With PW91, we obtain for TiNb₃Co₈ in P4̄m2, tetragonal a density of states within about 0.4 eV of the Fermi energy of 1.465 states/eV per atom.

Calculations on NbWS₄ in P3̄m1, trigonal (under biaxial strain of -2.25% in the (0001) plane, other dimensions fixed) with PBE+D3(BJ) yield a density of states within about 0.4 eV of the Fermi energy of 0.349 states/eV per atom, a total energy per atom referenced to zero strain of 16.80 meV atom⁻¹ and an average of the two in-plane principal stresses (tension taken as positive) of -6.663 GPa.

Calculations on NbW₃S₈ in P6₃/mmc, hexagonal with PBE+D3(BJ) yield a density of states within about 0.4 eV of the Fermi energy of 0.250 states/eV per atom and a ΔE vs. Pmm2 order of -4.583 meV atom⁻¹.

With DFT (PBEsol), we obtain for MnP-type IrSi in Pnma a density of states within about 0.4 eV of the Fermi energy of 0.378 states/eV per atom.

Calculations on Hf₅TaN₆ in Amm2, orthorhombic (under biaxial strain of +1.6% in the (001) plane, other dimensions fixed) with DFT (PBE) yield a density of states within about 0.4 eV of the Fermi energy of 0.300 states/eV per atom and an average of the two in-plane principal stresses (tension taken as positive) of 9.986 GPa.

With DFT (PBEsol), we obtain for Mn₃AgN in P4̄m2, tetragonal (biaxially strained by -1% in the (001) plane) a density of states within about 0.4 eV of the Fermi energy of 0.851 states/eV per atom, a maximum local spin moment of 2.805 μB, a total energy per atom referenced to zero strain of 2.271 meV atom⁻¹ and an average of the two in-plane principal stresses (tension taken as positive) of -3.095 GPa. In experiments on unstrained Mn3AgN (Pm-3m), the ordered moment is 3.1 μB (powder, for Mn, 4.2 K, neutron diffraction).

With r2SCAN meta-GGA, we obtain for ordered Zr₀.₂₅Ti₀.₇₅Si₂ in Amm2, orthorhombic (+0.8% axial strain in the [010] direction) a density of states within about 0.4 eV of the Fermi energy of 0.269 states/eV per atom, a total energy per atom referenced to zero strain of 0.613 meV atom⁻¹ and a uniaxial normal stress (compression negative) of 1.837 GPa.

Calculations on Ca3Cu2O4Cl2 in I4/mmm (-2.4% uniaxial strain along [001]) with DFT (PBE) yield a density of states within about 0.4 eV of the Fermi energy of 0.150 states/eV per atom, a total energy per atom referenced to zero strain of 1.096 meV atom⁻¹ and a uniaxial normal stress (compression negative) of -0.878 GPa.

With DFT (PBEsol), we obtain for Zr₂AlN₃ in I4/mmm, tetragonal a density of states within about 0.4 eV of the Fermi energy of 0.175 states/eV per atom.

Calculations on L10 NiPd in P4/mmm (P4/mmm order with 67% unlike pairs) with DFT (PBE) yield a density of states within about 0.4 eV of the Fermi energy of 1.468 states/eV per atom, a spin polarisation in the vicinity of the Fermi level of -62.24 % and a maximum local spin moment of 0.767 μB.

Calculations on Hf₄SSe₆Te in P3m1, trigonal with PBEsol+SOC yield a density of states within about 0.4 eV of the Fermi energy of 0.163 states/eV per atom.

Calculations on Re₄S₅SeTe₂ in P3m1, trigonal (at a pressure of 2 GPa) with rev-vdW-DF2 yield a density of states within about 0.4 eV of the Fermi energy of 0.731 states/eV per atom.

Calculations on PdNi₅Al₆ in C2/m, monoclinic (biaxially strained by -0.75% in the (010) plane) with DFT-LDA yield a density of states within about 0.4 eV of the Fermi energy of 0.403 states/eV per atom.

Calculations on ordered W₀.₇₅Mo₀.₂₅B₂ in P3m1, trigonal (+3.38% shear, axes [112̄0] and [11̄00]) with DFT (PBE) yield a density of states within about 0.4 eV of the Fermi energy of 0.284 states/eV per atom, a total energy per atom referenced to zero strain of 7.459 meV atom⁻¹ and a σ_shear of 7.654 GPa.

Calculations on YVO3 in Pnma (started as P21/c) with DFT (PBE) yield a density of states within about 0.4 eV of the Fermi energy of 0.473 states/eV per atom, a spin polarisation in the vicinity of the Fermi level of 99.63 % and a maximum local spin moment of 1.736 μB. Experiment gives YVO3 (Pnma) an ordered moment of 1.72 μB (low-temperature perovskite phase (below 75 K), single crystal, for V, neutron diffraction magnetic refinement).

Calculations on Sn₆S in P3̄1c, trigonal with PBE+D2 (remark: doubtful) yield a density of states within about 0.4 eV of the Fermi energy of 0.498 states/eV per atom.

Calculations on CoCu in P3̄m1, trigonal with DFT-LDA yield a density of states within about 0.4 eV of the Fermi energy of 0.748 states/eV per atom, a spin polarisation in the vicinity of the Fermi level of -46.99 % and a maximum local spin moment of 1.585 μB.

With rev-vdW-DF2, we obtain for W₃NbS₄Te₄ in Pm, monoclinic (biaxially strained by +1.2% in the (010) plane) a density of states within about 0.4 eV of the Fermi energy of 0.352 states/eV per atom.

Calculations on Ru2NiAl3 in Pmmm with DFT (PBEsol) yield a density of states within about 0.4 eV of the Fermi energy of 0.373 states/eV per atom.

With DFT (PBE), we obtain for rutile tungsten(IV) oxide in P4₂/mnm, tetragonal (remark: doubtful) a density of states within about 0.4 eV of the Fermi energy of 0.304 states/eV per atom.

Calculations on Hf₂NbTiO₈ in P4̄2m, tetragonal (biaxially strained by -0.75% in the (001) plane) with DFT (PBEsol) (remark: doubtful: the run may have ended in a false, metastable or unconverged electronic or spin state) yield a density of states within about 0.4 eV of the Fermi energy of 0.371 states/eV per atom, a maximum local spin moment of 0.000 μB, a total energy per atom referenced to zero strain of 1.814 meV atom⁻¹ and an average of the two in-plane principal stresses (tension taken as positive) of -3.091 GPa.

With WC, we obtain for L12 LaSn3 in Pm-3m a density of states within about 0.4 eV of the Fermi energy of 0.556 states/eV per atom.

Calculations on TaVN2 in P3m1 (-3% uniaxial strain along [0001], other dimensions held) with r2SCAN meta-GGA yield a density of states within about 0.4 eV of the Fermi energy of 0.518 states/eV per atom and a uniaxial normal stress (compression negative) of -21.00 GPa.

With PBE+D3(BJ), we obtain for Nb₂W₂S₇Se in P3m1, trigonal (+1.5% axial strain in the [11̄00] direction) (remark: doubtful) a density of states within about 0.4 eV of the Fermi energy of 0.360 states/eV per atom.